ordered AlP₀.₂₅As₀.₂₅Sb₀.₅ (Cm, No. 8), +1% biaxial strain in the (100) plane by PBEsol → largest As–ligand distance in the first coordination shell 2.565 angstrom, ε_zz (z normal to the (100) plane) -0.540 %
ordered CuI₀.₂₅Cl₀.₇₅ (P4̄3m, No. 215), -2% biaxial strain in the (111) plane by MACE-MPA-0 (machine-learned potential) (remark: without LO-TO splitting) → highest-frequency Γ mode without LO–TO splitting 204 cm⁻¹
Ba2MnFeO6 (P4/mmm), +1% biaxial strain in the (001) plane by r2SCAN → net spin moment 0.70 μB per atom
La3Sc3Hg2C2 (P-4m2) by PBE (remark: doubtful: it includes the strain energy of another functional's geometry) → formation energy -0.32 eV atom⁻¹
AuAgSb3 (C2) by PBE → formation energy 0.14 eV atom⁻¹
PbSnO₂, two-dimensional structure, +3.2% biaxial strain in its plane by PBE → electron affinity 2.38 eV
AlBN₂ (Pmm2, No. 25), at 2 GPa by HSE06@PBE → calculated smallest valence-to-conduction band gap at the same k-point 3.907 eV
AgNiSn2 (P-3m1) by revTPSS → calculated VBM–CBM gap 0.00 eV
scheelite ZrGeO₄ by r2SCAN → volume 10.5 Å3/atom [measured: volume = 10.41 Å³/atom (diffraction)]
ordered W₀.₅Mo₀.₅S₁.₅Se₀.₅ (Cm, No. 8), -1.5% biaxial strain in the (100) plane by PET-OMat-S+D3(BJ) (machine-learned potential) → volume 17.7 Å3/atom
NiMgZn₂ (P4/mmm, No. 123), on the lattice of NiHgZn2 by PBE (remark: without LO-TO splitting) → highest-frequency Γ mode without LO–TO splitting 187 cm⁻¹
ordered Mg₀.₅Zn₀.₅O (C2/m, No. 12), at 10 GPa by r2SCAN → largest Zn–ligand distance in the first coordination shell 2.101 angstrom, volume change -4.908 %